Calculated properties

Crystal	Symmetry	measured	Theory	Mean atomic volume [A^3/atom]
AgZn3ScSe5	P3m1	-	r2SCAN+rVV10	22.3
Li2CoO3	Fddd	-	r2SCAN+U	7.9
monoclinic Bi2Ba2OSe4	P21/m	-	r2SCAN+rVV10	28.8
rocksalt hafnium nitride	-	volume = 11.53 Å³/atom (diffraction)	DFT-r2SCAN	11.6
monoclinic hafnium titanium oxide (Hf2TiO5)	P21/c	-	r2SCAN+U	11.2
V4ZnSi3	I4/mmm	-	DFT-r2SCAN	12.9
Sc2SbTe3	Cm	-	r2SCAN+rVV10	29.9
AgScIr2O6	P-1	-	DFT-r2SCAN	11.7